DFT results

| Crystal | Space group | Case | Functional | Calculated band gap [eV] | experimental value |
|---|---|---|---|---|---|
| MgZnO2 | Pmmn, #59 | - | HSE | 4.20 | MgZnO2 (alloy, P63mc): band gap = 4.5 eV (film) |
| Be2Cd2ZnHgS6 | Cm, #8 | - | BEEF-vdW | 1.33 | - |
| magnesium telluride | R3m, #160 | - | TASK | 4.68 | MgTe (phase not stated): band gap = 3.49 eV |
| delta-AuSn | - | +2.4% biaxial strain in the (0001) plane, other dimensions held | r²SCAN | 0.00 | unstrained AuSn (B8_1, P63/mmc): band gap = 0 eV (a metal, no gap) |
| Y2CoRu3P4 | C222, #21 | - | HSE | 0.00 | - |
| stannite Cu2HgGeS4 | I-42m, #121 | - | HSE12s+SOC | 1.46 | Cu2HgGeS4 (high-temperature orthorhombic, Pmn21): band gap = 1.6 eV |
| TaGaP | P4/nmm, #129 | - | HSE03 | 0.00 | - |
| TiNi2Ga | P4/mmm, #123 | - | AM05 | 0.00 | - |
| C2F6S | P21/m, #11 | at 4 GPa | HSE06+D3(BJ) | 6.86 | - |
| HfPt2S2Se4 | Cm, #8 | - | DFT-LDA | 0.48 | - |
| HfAuCu | P4/nmm, #129 | - | TPSS | 0.00 | - |
| SrRu3Ga2 | P6/mmm, #191 | - | SCAN+rVV10 | 0.00 | - |
| NaLu2NbO6 | R3, #146 | - | HSE | 5.53 | - |
| tin ditelluride | P-3m1, #164 | - | rVV10+SOC | 0.00 | - |
| Na2HgBi | Cmcm | on the lattice of Na2AuBi | HISS | 0.00 | - |
| CaHgF4 | P4/mmm, #123 | - | TPSS | 2.71 | - |